{"compound": "Al3MnPS4", "space_group": "P3m1, trigonal", "method": "r2SCAN+rVV10", "volume [Å³/atom]": 19.8}
{"compound": "RuYO6Cl", "space_group": "P1, triclinic", "method": "r2SCAN+rVV10", "volume [Å³/atom]": 16.8}
{"compound": "Mg2AgF6", "space_group": "P42/mnm, tetragonal", "method": "HSE06 hybrid DFT", "volume [Å³/atom]": 12.2}
{"compound": "LiCo(SCN)4", "space_group": "P2/m", "method": "r2SCAN+rVV10", "volume [Å³/atom]": 15.4}
{"compound": "Ti5MnSb3", "space_group": "P63/mcm", "method": "r2SCAN meta-GGA", "volume [Å³/atom]": 17.8}
{"compound": "ZnCdNa2Br4", "space_group": "I-42m, tetragonal", "method": "r2SCAN meta-GGA", "volume [Å³/atom]": 35.0}
{"compound": "VBO4", "space_group": "I41/amd, tetragonal", "method": "r2SCAN meta-GGA", "volume [Å³/atom]": 7.9}
{"compound": "AgGaSiO5", "space_group": "P2", "method": "r2SCAN meta-GGA", "volume [Å³/atom]": 16.3}
{"compound": "BaZnPtTe3", "space_group": "Pmn21", "method": "r2SCAN meta-GGA", "volume [Å³/atom]": 30.0}
{"compound": "TiGa2O4Se", "space_group": "P1, triclinic", "method": "r2SCAN+U+rVV10", "volume [Å³/atom]": 13.7}
{"compound": "MnFeP2O8", "space_group": "Pmc21, orthorhombic", "method": "r2SCAN+U", "volume [Å³/atom]": 11.4}
{"compound": "Cd3TeO5", "space_group": "P21, monoclinic", "method": "r2SCAN+rVV10", "volume [Å³/atom]": 13.8}
{"compound": "Ge2S3F2", "space_group": "C2221, orthorhombic", "method": "r2SCAN+rVV10", "volume [Å³/atom]": 22.4}
{"compound": "V3TaAl6O16", "space_group": "P1, triclinic", "method": "HSE06 hybrid DFT", "volume [Å³/atom]": 10.8}
{"compound": "TiAs", "space_group": "P63/mmc, hexagonal", "method": "r2SCAN meta-GGA", "volume [Å³/atom]": 17.3}
{"compound": "Fe12LaCsO20", "space_group": "F23, cubic", "method": "r2SCAN+U", "volume [Å³/atom]": 15.3}
{"compound": "VWN3", "space_group": "Fddd", "method": "r2SCAN meta-GGA", "volume [Å³/atom]": 10.3}
{"compound": "PdCa2Te", "space_group": "Cmcm, orthorhombic", "method": "r2SCAN meta-GGA", "volume [Å³/atom]": 28.2}
{"compound": "ZnSr2SeO6", "space_group": "Fm-3m, cubic", "method": "r2SCAN meta-GGA", "volume [Å³/atom]": 11.6}
{"compound": "Hg3Pd2", "space_group": "I4/mmm, tetragonal", "method": "r2SCAN+rVV10", "volume [Å³/atom]": 18.3}
{"compound": "Zn2SnO6C", "space_group": "P-1, triclinic", "method": "r2SCAN+rVV10", "volume [Å³/atom]": 10.5}
{"compound": "MoFe2O6", "space_group": "P-421m, tetragonal", "method": "r2SCAN+U", "volume [Å³/atom]": 11.0}
{"compound": "rhombohedral Al4C3", "space_group": "R-3m", "expt.": "volume 11.42 Å³/atom (diffraction)", "method": "r2SCAN meta-GGA", "volume [Å³/atom]": 11.5}
{"compound": "Yb2La2Te5", "space_group": "P21/m, monoclinic", "method": "r2SCAN+rVV10", "volume [Å³/atom]": 33.5}